## AsAt3 (space group R-3), at 6 GPa
PET-MAD-S 1.6+D3(BJ) (machine-learned potential) results
cell volume per atom: 32.6 Å³/atom

## SO2 (space group P21)
HSE06+D3 results
remark: doubtful: two programs disagree under rVV10
cell volume per atom: 19.6 Å³/atom
measured: SO2 (Aea2): volume = 18.45 Å³/atom (143 K, diffraction)